BiAlCa2O6 (I4/m) by GGA-PBEsol (remark: doubtful) => directionally averaged hole effective mass (harmonic mean) 1.882 m0
Al3AsSb2 (P-4m2), fixed Ga3AsSb2 cell by r²SCAN => calculated direct gap Eg,dir 1.129 eV
BeZn3Se4 (Pm), +1.6% biaxial strain in the (010) plane by r²SCAN => volume 21.7 Å³ per atom
HgF2 (Pnma) by GGA-PBEsol => volume 13.0 Å³ per atom [experimental value: HgF2 (Fm-3m): volume = 14.17 Å³/atom (diffraction)]
AlInSe2Te (Cm), -0.8% isotropic strain within the (001) plane by r2SCAN+rVV10 => volume 25.8 Å³ per atom
Li3SbSe2Te2 (Cmm2) by MACE-MPA-0 (machine-learned potential) => min. optical phonon freq. at Γ (imag. as negative) 42.48 1/cm
MnBaGe (P4/nmm) by SevenNet-l3i5 (machine-learned potential) (remark: doubtful: it relaxed to a cell whose proportions differ from the given one's by over 8%) => volume 30.1 Å³ per atom [experimental value: volume = 26.93 Å³/atom (diffraction)]
Ni2PtPd (P4/mmm) by HSE => B0 175 GPa
In4AgCu (P4/mmm) by HSEsol => calculated band gap 0.00 eV
TiRb2Cl6 (P-3m1) by LDA (remark: doubtful: it includes the strain energy of another functional's geometry) => formation energy from the elements -2.02 eV/atom [experimental value: TiRb2Cl6 (Fm-3m): formation enthalpy = -1767 kJ/mol]
SrNiF6 (R-3m) by mTASK => calculated direct gap Eg,dir 2.486 eV
SnAg2MgS4 (P-42m), -2% isotropic strain within the (001) plane by GGA-PBEsol => calculated direct gap Eg,dir 0.453 eV
Bi3YS4Se2 (Pm) by PET-OMAD-S+D3(BJ) (machine-learned potential) => volume 24.9 Å³ per atom
coesite (SiO2) (C2/c), +1.2% biaxial strain in the (100) plane by PET-OMAD-S (machine-learned potential) => volume 11.8 Å³ per atom [experimental value: unstrained SiO2 (C2/c): volume = 11.38 Å³/atom (diffraction)]
Al3CuAu2Y3 (P-62m) by MACE-MPA-0 (machine-learned potential) => G_VRH 36.80 GPa, VRH-averaged elastic modulus E 96.05 GPa, c11 119.9 GPa, c12 53.13 GPa, c13 70.26 GPa, c33 112.0 GPa
BeHg4Se5 (I-4) by N12 => volume 26.2 Å³ per atom
NbTi5N6 (P-3m1) by GFN1-xTB (tight binding) => min. optical phonon freq. at Γ (imag. as negative) 68.17 1/cm
Fe2As (P4/nmm) by r2SCAN+SOC => density of electronic states g(E) within roughly 0.4 eV on either side of the Fermi level 0.581 states/eV per atom, largest local spin magnetic moment μ_spin 2.923 μB, maximum on-site orbital magnetic moment (absolute value) 0.059 μB [experimental value: ordered moment = 2.05 μB (Cu2Sb type, for Fe, M(II) site)]
WNbSiC3 (P3m1), -1.6% isotropic strain within the (10-10) plane by HSE => calculated band gap 0.00 eV
Be4CdS2Se3 (Imm2) by r²SCAN (remark: without LO-TO splitting) => top zone-centre optical mode 600 1/cm
Sn2GeSi (P3m1), +1.5% biaxial strain in the (11-20) plane by r²SCAN => density of electronic states g(E) within roughly 0.2 eV on either side of the Fermi level 0.211 states/eV per atom, ⟨vF⟩ 4.580 10⁵ m/s, E(ε) − E(0) 4.072 meV/atom, average of the two in-plane principal stresses (tension taken as positive) 1.653 GPa
IrPt4 (I4/m) by SevenNet-0 (machine-learned potential) => max. Γ phonon freq. (computed cell) 143.1 1/cm
Sn2CuIrMg4 (P-6m2) by r²SCAN => D_calc 6.365 g/cm^3, average nearest-neighbor distance 2.706 Å, a-axis length 4.544 Å, unit cell dimension c 8.613 Å, average nearest-neighbor distance at the 11-coordinate Cu site 2.908 Å
ZnAg2Au (I-4m2) by LAK => volume 18.1 Å³ per atom